{"compound": "Pt2NiAl4(10-10) surface", "space_group": "R-3m, no. 166", "system": "film 6.0 angstroms in thickness", "method": "HISS", "calculated electronic band gap [eV]": 0.00}
{"compound": "Cu2ZnSnSe3Te", "space_group": "Cm, no. 8", "method": "r2SCAN", "calculated electronic band gap [eV]": 0.00}
{"compound": "BaSr2CaSb2O", "space_group": "I4mm, no. 107", "method": "DD-PBE0", "calculated electronic band gap [eV]": 1.60}
{"compound": "Zr4CoAg(110) surface", "space_group": "P4/mmm, no. 123", "system": "film 6.8 angstroms in thickness", "method": "HSE12s", "calculated electronic band gap [eV]": 0.00}
{"compound": "BaAg2SiS2Te2", "space_group": "C2, no. 5", "method": "HSE12s", "calculated electronic band gap [eV]": 1.61}
{"compound": "V4SbSe8(001) surface", "space_group": "F-43m, no. 216", "system": "film 10.2 angstroms in thickness", "method": "PBEsol+DMFT", "calculated electronic band gap [eV]": 0.00}
{"compound": "alpha-Sr2VO4", "space_group": "I4/mmm", "system": "(100) surface, 3.8 Å film", "method": "HSE12s", "remark": "doubtful", "calculated electronic band gap [eV]": 2.52, "expt.": "Sr2VO4 (I4/mmm): band gap = 0.2 eV (film, optical conductivity)"}
{"compound": "MgZn2O3(010) surface", "space_group": "Cc, no. 9", "system": "film 9.6 angstroms in thickness", "method": "HSE06", "calculated electronic band gap [eV]": 3.41, "expt.": "MgZn2O3 (alloy, P63mc): band gap = 3.99 eV (film, optical transmission)"}
{"compound": "ScHf3Pt2(010) surface", "space_group": "Pmc21, no. 26", "system": "film 8.1 angstroms in thickness", "method": "r2SCAN", "calculated electronic band gap [eV]": 0.00}
{"compound": "CsInVCl6", "space_group": "P312, no. 149", "method": "HISS", "remark": "not the ground state", "calculated electronic band gap [eV]": 3.67}
{"compound": "Pd7SnP2", "space_group": "Fmmm", "system": "(110) surface, 7.9 Å film", "method": "AM05", "calculated electronic band gap [eV]": 0.00}
{"compound": "CsRbGeCl3Br", "space_group": "Amm2, no. 38", "method": "GW (G0W0 from PBE)", "calculated electronic band gap [eV]": 2.67}